Within rVV10, C6H4INO [P21] is found to have a shear modulus (Hill average) of 5.08 GPa, a Young's modulus (Hill average) of 13.51 GPa and a Poisson's ratio (Hill average) of 0.328.

Within optB88-vdW, Hf5Zn2Al [I4/mmm] is found to have a theoretical band gap of 0.00 eV.

Within r2SCAN, CrPt [P4/mmm] (-3% uniaxial strain along [001]) is found to have a magnetic moment of 0.00 μB per atom.

AlRbSe2O8 [P-3m1] (under 8 GPa pressure) was studied in r2SCAN (remark: doubtful), where its hole mass (harmonic mean over directions) equals 2.963 m_e.

Within PBEsol, PdMgO3 [P63/mmc] is found to have a formation energy of -1.11 eV per atom.

ZrTiSe3Te [Cm] (-2% biaxial strain in the (100) plane) was studied in r²SCAN+rVV10, where its lattice constant a equals 14.22 Å, its lattice constant b equals 3.654 Å, its lattice constant c equals 6.339 Å, its density equals 5.648 g/cm³, its mean distance to the nearest neighbour equals 2.612 Å and its shortest distance from Se to its first shell of neighbours equals 2.546 Å.

Zn3Mg4O7 [R-3m] (R-3m site ordering, fraction of unlike pairs = 43%) was studied in r2SCAN, where its energy relative to the R-3m order with 14% unlike pairs equals -1.883 meV/atom.

Ga2Au2LuMg2 [R-3m] was studied in PBEsol, where its formation energy equals -0.57 eV per atom.

Within BEEF-vdW, C34H42N6NiS4 [P-1] (at 3 GPa) is found to have a theoretical smallest direct gap of 0.386 eV.

Within r2SCAN, MgCu7S5Se3 [P3m1] (+1% biaxial strain in the (0001) plane) is found to have a density of states within about 0.4 eV of the Fermi level of 0.765 states/eV per atom, an energy relative to the unstrained cell of 1.020 meV/atom and a mean in-plane stress, positive in tension of 0.995 GPa.

Fe2TeSeS2 [Pm] was studied in PET-OMat-S (machine-learned potential), where its shear modulus (Hill average) equals 75.45 GPa, its Young's modulus (Hill average) equals 187.0 GPa, its Poisson's ratio (Hill average) equals 0.239, its longitudinal speed of sound in a polycrystal equals 5.886 km/s, its transverse speed of sound in a polycrystal equals 3.447 km/s and its elastic Debye temperature equals 445.5 K.

TaLiO2 [P-6m2] was studied in AM05 (remark: doubtful: it includes the strain energy of another functional's geometry), where its formation energy equals -1.85 eV per atom.

Within LDA (VWN), GaCoFe [P63/mmc] is found to have a theoretical band gap of 0.00 eV.

SnAl2MgO6 [P-3m1] (under 3 GPa pressure) was studied in HSE06+D3, where its onset of strong absorption (10 per μm) equals 6.443 eV, its reflectance at 589 nm equals 7.157 %, its refractive index at 589 nm equals 1.730, its extinction coefficient at 589 nm equals 0.012, its refractive index at 193 nm equals 1.928 and its extinction coefficient at 193 nm equals 0.149.

Within PBEsol, PdCo6 [C2/m] is found to have a volume of 11.1 Å³ per atom.

When Fe3Al (Fm-3m) is measured, the ordered moment is 2.14 μB (D03, for Fe, the other Fe site, not Fe1). Within HSEsol, Fe3Al [Fm-3m] is found to have a density of states within about 0.2 eV of the Fermi level of 0.611 states/eV per atom, a spin polarisation near the Fermi level of -62.45 % and a largest spin moment on one atom of 2.947 μB.

Pt2PbS3Se3 [Cm] was studied in rev-vdW-DF2, where its density equals 7.715 g/cm³, its mean distance to the nearest neighbour equals 2.462 Å, its lattice constant a equals 11.53 Å, its lattice constant b equals 3.777 Å, its lattice constant c equals 9.551 Å and its β of the conventional cell equals 105.7 °.

NiCO5 [P1] (90° spiral magnetic order) was studied in rVV10, where its mean distance to the nearest neighbour equals 1.373 Å.

Pb3Hg2S3Te2 [I-4m2] was studied in PBEsol (remark: doubtful), where its electron effective mass equals 0.45 electron masses.

Ag3ZrF7 [R3m] was studied in LDA (remark: doubtful: it includes the strain energy of another functional's geometry), where its formation energy equals -2.35 eV per atom.

In experiments on AlNi2Mn (alloy, Pm-3m), the formation enthalpy is -128 kJ/mol (high-temperature direct reaction calorimetry). AlNi2Mn [P4/mmm] was studied in LDA, where its formation energy equals -0.30 eV per atom.

Within r2SCAN, Al4RuNiCo2 [Pmm2] is found to have a density of states within about 0.2 eV of the Fermi level of 0.277 states/eV per atom, a spin polarisation near the Fermi level of 31.69 %, a shear modulus (Hill average) of 124.5 GPa, a Young's modulus (Hill average) of 307.2 GPa, a largest spin moment on one atom of 0.480 μB and a Poisson's ratio (Hill average) of 0.234.

TaNb2C2 [C2/c] was studied in AM05, where its density of states within about 0.2 eV of the Fermi level equals 0.380 states/eV per atom.

Within WC, ZnRuSr2O6 [I4/m] (remark: doubtful: it includes the strain energy of another functional's geometry) is found to have a formation energy of -1.93 eV per atom.

In experiments on unstrained NbS (P-6m2), the volume is 15.55 Å³/atom (diffraction). Within HSE06, NbS [P-6m2] (+1.5% equibiaxial strain in (0001)) is found to have a volume of 15.6 Å³ per atom.

Sn2InAu8 [C2/m] was studied in HSE06, where its volume equals 19.1 Å³ per atom.

CuPb2O2ClBr [I4mm] was studied in GAM, where its formation energy equals -0.83 eV per atom.

LiNbO3-type TiMgO3 [R3c] (-1% equibiaxial strain in (0001)) was studied in r2SCAN, where its hole mass (harmonic mean over directions) equals 1.858 m_e, its energy relative to the unstrained cell equals 2.552 meV/atom and its mean in-plane stress, positive in tension equals -4.059 GPa.

PtSi4 [Ccce] was studied in PBEsol, where its density of states within about 0.2 eV of the Fermi level equals 0.109 states/eV per atom.

Pb2Mg2SSe3 [P3m1] was studied in MACE-MPA-0 (machine-learned potential) (remark: without LO-TO splitting), where its highest zone-center phonon equals 319 cm⁻¹.

Within PBEsol, In3MgCo4 [P4/mmm] is found to have a formation energy of 0.12 eV per atom.

When unstrained Pt3Fe (Pm-3m) is measured, the volume is 14.42 Å³/atom (diffraction). Pt3Fe [I4/mmm] (+1.5% equibiaxial strain in (001)) was studied in HSE06 (remark: doubtful), where its volume equals 14.9 Å³ per atom.